Simulation summary

- Pb3ZrHf2O9 (Pm): TPSS conduction-band effective mass 0.33 m₀
- Fe5Mn3 (No. 229): GGA-PBE magnetization M 1.72 μ_B/atom
- CoRu (No. 6): RPBE computed band gap 0.00 eV
- Cd2Zn3S4Se (R3m), at 1.5 GPa: r²SCAN lattice parameter along the a axis 3.945 Å, lattice parameter c 48.96 Å, D_calc 4.743 g/cm^3, average nearest-neighbor distance 2.390 Å, shortest Cd nearest-neighbour distance 2.488 Å, distance from Cd to its farthest first-shell neighbor 2.518 Å
- Hg3Zn3Se2Te4 (No. 156): GGA-PBEsol min. optical phonon freq. at Γ (imag. as negative) 16.53 cm-1
- In2PAs (No. 216), -0.8% (001) biaxial strain: PET-OMat-S+D3(BJ) (machine-learned potential) volume 26.8 Å³ per atom
- Al2Ga3InP6 (No. 6): GGA-PBE G_VRH 45.66 GPa, modulus of elasticity (Hill average) 114.0 GPa, Poisson's ratio (Hill) 0.248, hardness (Vickers, empirical estimate) 6.895 GPa, longitudinal wave velocity of the polycrystalline aggregate 6.155 km s⁻¹
- WNbTe4, freestanding sheet: GGA-PBEsol (remark: doubtful: the average over energy may be far from the value at the Fermi level itself, and can even change the other way) density of states N(E) averaged over approximately EF ± 0.2 eV 0.657 states/eV per atom
- ReW3S2Se6 (No. 6): GFN1-xTB (tight binding) density of states N(E) averaged over approximately EF ± 0.4 eV 0.222 states/eV per atom, G_VRH 29.79 GPa, modulus of elasticity (Hill average) 75.20 GPa, Poisson's ratio (Hill) 0.262
- orthorhombic CaCl2 (Pnnm): HSE computed minimum direct band gap 6.882 eV [observed: band gap = 10.5 eV (single crystal, XPS and quantum yield)]
- InSbS3 (No. 12): PBE+D3(BJ) D_calc 4.393 g/cm^3, average nearest-neighbor distance 2.538 Å, lattice parameter along the a axis 14.24 Å, lattice constant b 3.662 Å, lattice parameter c 9.923 Å, conventional unit cell angle β 103.5 °
- α-AlLiO2 (No. 166), +2.4% (0001) biaxial strain: HSE06@PBE computed band gap 7.61 eV
- MoW3Ta2N6 (No. 156), ε_biax = +3% in the (11-20) plane, all other strains zero: r2SCAN+rVV10 computed band gap 0.00 eV
- Ta (No. 229): GGA-PBE density of states N(E) averaged over approximately EF ± 0.2 eV 1.346 states/eV per atom, Fermi velocity averaged over the Fermi surface 5.889 10⁵ m/s
- aurostibite (AuSb2): PW91 (remark: doubtful: it includes the strain energy of another functional's geometry) ΔHf 0.01 eV/atom [observed: formation enthalpy = -16.2 kJ/mol (298 K, solution calorimetry in liquid Sb)]
- Mo2W3 (No. 69), -1.2% (100) biaxial strain: PET-OMAD-S (machine-learned potential) volume 15.4 Å³ per atom